DFT results

1. tetragonal VGaLi2O4 (space group I-4): HSEsol V/N 11 Å³/atom
2. cubic dinickel silicide (space group Fm-3m): r2SCAN V/N 12 Å³/atom; vs measured: Ni2Si (P63/mmc): volume = 10.51 Å³/atom (diffraction)
3. Mg3BN3 (space group P4/mmm), -1% biaxial strain in the (001) plane: r2SCAN V/N 10 Å³/atom; vs measured: unstrained Mg3BN3 (P63/mmc): volume = 12.46 Å³/atom (diffraction)
4. TaVMoRu (space group P4mm), +1.5% biaxial strain in the (100) plane: HSE06 V/N 15 Å³/atom